Computed values

Ba₄PC (P2/m) by DFT (LDA) → density of states within about 0.2 eV of the Fermi level 0.488 states/eV per atom
BaPb2F6 (Immm), at 10 GPa by DFT (r2SCAN) → lattice constant a 4.112 Å, lattice constant b 5.802 Å, lattice constant c 12.25 Å, density 7.564 g/cm³, mean distance to the nearest neighbour 2.482 Å, shortest distance from Pb to its first shell of neighbours 2.470 Å
Cs₂AcLaSeS₃ (Pm) by PET-MAD-S 1.6 (machine-learned potential) → volume 34.3 Å³ per atom
orthorhombic lanthanum gallium oxide (Pnma), +1.5% (001) biaxial strain, out-of-plane dimension fixed by hybrid DFT (HSE06) → computed smallest direct gap 5.265 eV; vs experiment: unstrained LaGaO3 (Pnma): band gap = 4.4 eV
Mg₃Cu₆AlGa₂ (C2/m) by PET-OMAD-S (machine-learned potential) → bulk modulus 91 GPa
AuCuIn₂Te₄ (I-4) by hybrid DFT (HSE06) → computed smallest direct gap 0.581 eV, hole mass (harmonic mean over directions) 0.127 m_e
CaZnP (C2/m), +2% [010] uniaxial strain by hybrid DFT (HSE06) → longest distance from Ca to its first shell of neighbours 3.262 Å, mean transverse strain -0.564 %
PbCd4SeTe4 (I4/mmm) by DFT (LDA) → computed band gap 0.00 eV
Ag₂CuTaTe₄ (P-42m) by WC (remark: doubtful: it includes the strain energy of another functional's geometry) → formation energy -0.18 eV per atom
CdZn3Se3Te (Pmm2), +2.4% uniaxial strain along [010] by Stillinger-Weber (force field) → lowest optical phonon at the zone centre (negative if imaginary) 61.64 cm⁻¹
B19 VPt by LAK → formation energy -0.59 eV per atom
Ca₈SnGeP₂ (I4/mmm) by DFT (r2SCAN) → volume 29.6 Å³ per atom